DFT results

Q: What does vdW-DF2 give for rhombohedral lithium cadmium zinc fluoride Li2CdZnF6 (R3, No. 146) ((11-20) in-plane biaxial strain of -0.5%)?
A: The volume per atom is 11.7 Å3/atom.

Task: estimate the HSE06 hybrid DFT result for monoclinic NiPS3 (C2/m, No. 12) ((001) in-plane biaxial strain of +1%).
Answer: theoretical VBM–CBM gap 2.84 eV
In the lab, unstrained NiPS3 (C2/m) shows a band gap of 1.6 eV.

Q: What does MACE-MPA-0 (machine-learned potential) give for monoclinic manganese vanadium silicide MnVSi2 (P21, No. 4) (-3.6% axial strain along [010] at fixed cross-section)?
A: The E_strained − E_unstrained is 15.88 meV/atom and the uniaxial stress (tension positive) is -11.84 GPa.

Task: estimate the PET-MAD-S 1.6 (machine-learned potential) result for rhombohedral tungsten molybdenum nitride W2MoN3 (R3, No. 146) (biaxially strained by +1.6% in the (0001) plane, cell otherwise fixed).
Answer: E_strained − E_unstrained 8.616 meV/atom and mean biaxial stress (tension positive) 7.248 GPa

Task: estimate the PBEsol+D3 result for trigonal BiSbTe3 (P3m1, No. 156) (1 GPa) (remark: doubtful: the gap is so narrow that the bands may be crossed or inverted).
Answer: theoretical VBM–CBM gap 0.03 eV

Task: estimate the PET-MAD-S 1.6 (machine-learned potential) result for Au3CuSn4 (P2/m) (-1.6% biaxial strain in the (010) plane).
Answer: volume per atom 21.6 Å3/atom

Q: What does DFT (PBEsol) give for Y6InAlN8 (C2/m)?
A: The harmonic mean of the directional hole effective masses is 0.693 m0.

Q: What does DFT (PBE) give for orthorhombic C2Hf4N3Zr (Imm2, No. 44) ((001) in-plane biaxial strain of -0.5%)?
A: The density of states N(E) averaged over approximately E_F ± 0.2 eV is 0.268 states/eV per atom, the E_strained − E_unstrained is 1.181 meV/atom and the mean biaxial stress (tension positive) is -2.821 GPa.

Task: estimate the PBE0@PBE result for MgAl2ZrO6 (P4/mmm).
Answer: theoretical VBM–CBM gap 4.56 eV

Task: estimate the DFT (PBEsol) result for FeCoNi2 (R-3m) (-1.5% biaxial strain in the (0001) plane).
Answer: volume per atom 10.3 Å3/atom

Q: What does PET-OMat-S (machine-learned potential) give for rhombohedral Al2STe (R-3m, No. 166)?
A: The G_H is 24.76 GPa, the VRH Young's modulus is 64.36 GPa, the single-crystal elastic constant C11 is 91.79 GPa, the single-crystal elastic constant C12 is 39.35 GPa, the single-crystal elastic constant C13 is 38.90 GPa and the single-crystal elastic constant C33 is 68.63 GPa.

Q: What does PBE+U give for tetragonal cesium barium vanadium oxide Cs2BaV4O12 (P4/mmm, No. 123)?
A: The volume per atom is 20.7 Å3/atom.

Q: What does DFT (PBEsol) give for La2TiCoS6 (Fm-3m)?
A: The magnetic moment per atom is 0.08 μB per atom.

Task: estimate the DFT (PBEsol) result for CoCuTe4 (P21/c).
Answer: volume per atom 21.4 Å3/atom

Task: estimate the DFT (PBE) result for monoclinic Lu4OS5 (Cm, No. 8).
Answer: D_calc 6.918 g/cm³, average distance from each atom to its closest neighbor 2.493 Å, a-axis lattice constant 16.46 Å, b-axis lattice constant 3.889 Å, c 7.161 Å and lattice angle β of the conventional cell 113.4 °

Task: estimate the PBE+D3(BJ) result for hexagonal titanium molybdenum sulfide TiMoS4 (P-6m2, No. 187).
Answer: a-axis lattice constant 3.219 Å, c 11.86 Å, D_calc 4.246 g/cm³, average distance from each atom to its closest neighbor 2.410 Å, shortest Mo–neighbor distance in the first coordination shell 2.414 Å and maximum distance from Mo to its first-shell neighbors 2.414 Å

Task: estimate the PET-OMat-S (machine-learned potential) result for trigonal magnesium cadmium zinc sulfide MgCd2ZnS4 (P3m1, No. 156) (-1% [1-100] uniaxial strain).
Answer: E_strained − E_unstrained 0.388 meV/atom and uniaxial stress (tension positive) -0.527 GPa

Q: What does DFT-LDA give for trigonal In8N5P3 (P3m1, No. 156) ((0001) in-plane biaxial strain of +3%)?
A: The theoretical VBM–CBM gap is 0.00 eV.

Task: estimate the PBE0 result for trigonal tin silicide SnSi2 (P3m1, No. 156).
Answer: theoretical VBM–CBM gap 1.18 eV

Q: What does DFT (PBEsol) give for rock-salt SeSn ((001) in-plane biaxial strain of +1%)?
A: The volume per atom is 26.7 Å3/atom.
In the lab, unstrained SeSn (Fm-3m) shows a volume of 27.27 Å³/atom (diffraction).

Q: What does DFT-LDA give for rhombohedral strontium gallium titanium oxide SrGa2TiO6 (R32, No. 155) (remark: doubtful)?
A: The harmonic mean of the directional hole effective masses is 1.907 m0.

Task: estimate the PET-OMat-S (machine-learned potential) result for monoclinic palladium nickel tin silicide Pd2Ni2SnSi3 (Pm, No. 6).
Answer: volume per atom 14.9 Å3/atom

Task: estimate the PW91 result for Zn3S2Te (I-4m2) (-3% biaxial strain in the (001) plane).
Answer: theoretical VBM–CBM gap 0.81 eV

Q: What does r²SCANh give for Hg4SSe3 (P3m1) (remark: doubtful: the k-mesh, or the interpolation on it, may be too coarse)?
A: The theoretical E_g^dir is 0.251 eV.

Task: estimate the DFT (PBE) result for Ni2SiO4 (Fd-3m) (spins ferromagnetic).
Answer: largest local spin magnetic moment μ_spin 1.608 μB
Experimentally, Ni2SiO4 (Pnma) has an ordered moment of 2.03 μB (for Ni, 2 K, neutron powder diffraction).

Q: What does PET-OMAD-S (machine-learned potential) give for trigonal AlAs3Sb2 (P3m1, No. 156) (remark: without LO-TO splitting)?
A: The highest-frequency Γ mode without LO–TO splitting is 384 cm^-1.

Q: What does DFT-LDA give for cubic AsTe (Fm-3m, No. 225) ((111) in-plane biaxial strain of -0.5%)?
A: The volume per atom is 24.8 Å3/atom.

Task: estimate the DFT (PBE) result for tetragonal intermetallic HoCr4Al8 (I4/mmm, No. 139).
Answer: volume per atom 15.4 Å3/atom

Task: estimate the LAK result for orthorhombic BiSbSe3 (Immm, No. 71).
Answer: density of states N(E) averaged over approximately E_F ± 0.2 eV 0.464 states/eV per atom

Q: What does DFT (PBE) give for tetragonal scandium aluminum nitride ScAlN2 (P4/mmm, No. 123) (biaxially strained by +2% in the (110) plane, cell otherwise fixed)?
A: The average distance from each atom to its closest neighbor is 2.166 Å, the shortest N–neighbor distance in the first coordination shell is 2.166 Å and the maximum distance from N to its first-shell neighbors is 2.219 Å.

Task: estimate the HSE06@PBE result for hexagonal indium aluminum oxide InAlO3 (P63/mmc, No. 194) (3 GPa).
Answer: theoretical VBM–CBM gap 3.86 eV

Task: estimate the GFN1-xTB (tight binding) result for an atomically thin sheet of SSeW (uniaxial strain of +1.5% parallel to the shortest primitive vector).
Answer: theoretical E_g^dir 1.990 eV